First-principles data

| crystal | symmetry | functional | bulk modulus B0 [GPa] | experimental value |
|---|---|---|---|---|
| tetragonal CaB2C2 | P4/mbm | DFT (PBEsol) | 140 | - |
| Ni2Pd6Au3ZnAl6 | Cm | r2SCAN meta-GGA | 162 | - |
| Th3P4-type Th3As4 | - | DFT-LDA | 112 | - |
| rhombohedral CuAgO2 | R-3m | r2SCAN meta-GGA | 151 | CuAgO2 (C2/m): bulk modulus = 118.2 GPa (high-pressure X-ray powder diffraction to 36 GPa) |
| tetragonal Au3W8Ti4 | I4mm | r2SCAN meta-GGA | 213 | - |
| trigonal InGe4SbTe6 | P-3m1 | r²SCAN+rVV10 | 41 | - |
| tetragonal AlTiRu2 | I4/mmm | r2SCAN meta-GGA | 227 | - |
| triclinic Cu11Se6 | P-1 | r2SCAN meta-GGA | 26 | - |
| orthorhombic GaRu4Sc5 | Cmmm | r2SCAN meta-GGA | 138 | - |
| rhombohedral CsTe2O6 | R-3m | r2SCAN meta-GGA | 116 | - |
| monoclinic Ga18In17MnAs35Te | Pm | r²SCAN+rVV10 | 66 | - |
| orthorhombic Au10Ag2Cu21Pd3 | Pmmm | r2SCAN meta-GGA | 158 | - |
| hexagonal MoCuN2 | P-6m2 | r2SCAN meta-GGA | 234 | - |
| orthorhombic Ra2TeO5 | Pnma | DFT (PBEsol) | 83 | - |
| LiRhZn2 | Fm-3m | r2SCAN meta-GGA | 117 | - |
| orthorhombic Fe2Mn2Sr6O13 | Cmmm | r²SCAN+U | 134 | - |
| rhombohedral PrNaTe2 | R-3m | r²SCAN+rVV10 | 32 | - |
| orthorhombic ScCu3O6 | Cmmm | r²SCAN+U+rVV10 | 197 | - |
| monoclinic NiTiP2O8 | P21/m | r²SCAN+U | 67 | - |
| tetragonal Rh2Ru2SrCsAs4 | P-4m2 | r2SCAN meta-GGA | 65 | - |
| tetragonal Ga11Os25Hf19 | I4 | r2SCAN meta-GGA | 231 | - |
| KLiAl2Si2 | P4/nmm | r2SCAN meta-GGA | 30 | - |
| trigonal Cu2Mg2Ca3As4 | P-3m1 | r2SCAN meta-GGA | 63 | - |
| monoclinic Co4NiTe10 | C2/m | r2SCAN meta-GGA | 43 | - |
| cubic Nb4Sc4Ba7RbO24 | P-43m | DFT (PBEsol) | 156 | - |
| pyrite-type MgO2 | - | r2SCAN meta-GGA | 143 | - |
| monoclinic ZrHf2O6 | P21/c | r2SCAN meta-GGA | 200 | - |
| monoclinic Hf3Ga4O12 | C2/m | r2SCAN meta-GGA | 179 | - |
| Ni4SnGe | Pmn21 | r2SCAN meta-GGA | 166 | - |
| tetragonal Ag2Ba2O5 | P42/m | r2SCAN meta-GGA | 75 | - |
| Mg11Zn4TiS16 | I-42m | r2SCAN meta-GGA | 64 | - |
| rhombohedral Cu3Na3P2 | R-3m | r2SCAN meta-GGA | 43 | - |